Calculated properties

We ran PET-MAD-S 1.6 (machine-learned potential) on ZrTiN (space group Pmn21) and found that its Voigt–Reuss–Hill shear modulus is 109.8 GPa and its aggregate Young's modulus Y (VRH) is 274.1 GPa. We ran PET-OMAD-S (machine-learned potential) on Mg3ZnSe4 (space group P-43m) and found that its Voigt–Reuss–Hill shear modulus is 15.58 GPa, its aggregate Young's modulus Y (VRH) is 42.29 GPa, its Γ-point frequency of the computational cell's topmost phonon branch is 297.4 cm^-1, its mixing enthalpy with respect to F-43m ZnSe and F-43m MgSe is 10.87 meV per atom, its Hill-averaged Poisson ratio is 0.357 and its longitudinal sound velocity v_l (polycrystalline) is 4.329 km s⁻¹. When Na2BaMgPNO8 (space group P3) is calculated with MACE-MPA-0+D3(BJ) (machine-learned potential), the Voigt–Reuss–Hill shear modulus is 39.76 GPa, the aggregate Young's modulus Y (VRH) is 100.9 GPa, the Γ-point frequency of the computational cell's topmost phonon branch is 1065 cm^-1, the mixing enthalpy with respect to P-3 Na2BaMgP2O8 and P-3 Na2BaMgN2O8 is 9.677 meV per atom, the Hill-averaged Poisson ratio is 0.269 and the longitudinal sound velocity v_l (polycrystalline) is 5.806 km s⁻¹. We ran SevenNet-l3i5 (machine-learned potential) on TiTaO4 (space group P21/c) and found that its Voigt–Reuss–Hill shear modulus is 85.90 GPa, its aggregate Young's modulus Y (VRH) is 224.0 GPa and its Γ-point frequency of the computational cell's topmost phonon branch is 705.1 cm^-1. When Tl3Al2GaSe5Te (space group Cm) is calculated with SevenNet-0+D3(BJ) (machine-learned potential), the Voigt–Reuss–Hill shear modulus is 9.93 GPa, the aggregate Young's modulus Y (VRH) is 26.14 GPa, the Γ-point frequency of the computational cell's topmost phonon branch is 384.6 cm^-1, the mixing enthalpy with respect to Cm Tl3Ga3Se5Te and Cm Tl3Al3Se5Te is -10.86 meV per atom and the Hill-averaged Poisson ratio is 0.317. We ran MACE-MPA-0 (machine-learned potential) on NiZnAl2 (space group P21/m) and found that its Voigt–Reuss–Hill shear modulus is 46.26 GPa and its aggregate Young's modulus Y (VRH) is 119.5 GPa. When Al2SiO5 (space group Cmcm) is calculated with MACE-MPA-0 (machine-learned potential), the Voigt–Reuss–Hill shear modulus is 118.6 GPa, the aggregate Young's modulus Y (VRH) is 301.9 GPa, the Hill-averaged Poisson ratio is 0.273, the longitudinal sound velocity v_l (polycrystalline) is 10.35 km s⁻¹, the S-wave velocity of the polycrystalline material is 5.782 km s⁻¹ and the Debye temperature Θ_D from the average sound velocity is 905.3 K. When Al2SiO5 (Pnma) is measured, the Debye temperature is 809 K (single crystal, from elastic constants, mean sound speed from measured single-crystal elastic constants). When Al2SiO5 (Pnnm) is measured, the longitudinal speed of sound is 9.76 km/s (Voigt average of Brillouin elastic constants of Vaughan and Weidner). When Al2SiO5 (andalusite, Pnnm) is measured, the transverse speed of sound is 5.572 km/s (single crystal, Reuss average of single-crystal stiffnesses, Brillouin scattering). When Al2SiO5 (sillimanite, Pnma) is measured, the shear modulus is 92.9 GPa, the Young's modulus is 236 GPa (single crystal, isotropic average) and the Poisson's ratio is 0.271 (single crystal, 298 K, Hill average from single-crystal elastic constants, Brillouin scattering). We ran SevenNet-l3i5 (machine-learned potential) on Zr2SnGeO8 (space group Immm) and found that its Voigt–Reuss–Hill shear modulus is 86.51 GPa, its aggregate Young's modulus Y (VRH) is 225.4 GPa, its Γ-point frequency of the computational cell's topmost phonon branch is 739.2 cm^-1, its Hill-averaged Poisson ratio is 0.303, its longitudinal sound velocity v_l (polycrystalline) is 7.350 km s⁻¹ and its S-wave velocity of the polycrystalline material is 3.908 km s⁻¹. When zinc-blende gallium(III) nitride is calculated with PBE, the Voigt–Reuss–Hill shear modulus is 102.7 GPa, the aggregate Young's modulus Y (VRH) is 256.6 GPa, the C11 is 251.5 GPa, the C12 is 129.5 GPa, the C44 is 145.6 GPa and the Hill-averaged Poisson ratio is 0.249. Experiment gives it a C11 of 285 GPa (4.7 K, picosecond acoustics). Experiment gives GaN (F-43m) a Young's modulus of 293 GPa (film, Berkovich nanoindentation), a C12 of 149 GPa (film, 515 nm, 295 K, surface Brillouin scattering) and a C44 of 157.7 GPa (film, 515 nm, 295 K, surface Brillouin scattering). Experiment gives GaN (P63mc) a shear modulus of 118 GPa and a Poisson's ratio of 0.183 (298 K). We ran PBE+D3(BJ) on In3GaSe2S2 (space group P3m1) and found that its Voigt–Reuss–Hill shear modulus is 15.89 GPa, its aggregate Young's modulus Y (VRH) is 40.24 GPa, its C11 is 74.04 GPa and its C12 is 23.28 GPa. When ZrTiNbN3 (space group Imm2) is calculated with PET-OMAD-S (machine-learned potential), the Voigt–Reuss–Hill shear modulus is 133.3 GPa and the aggregate Young's modulus Y (VRH) is 342.0 GPa. When WMoSi4 (space group Imma) is calculated with SevenNet-0 (machine-learned potential), the Voigt–Reuss–Hill shear modulus is 59.60 GPa and the aggregate Young's modulus Y (VRH) is 163.5 GPa.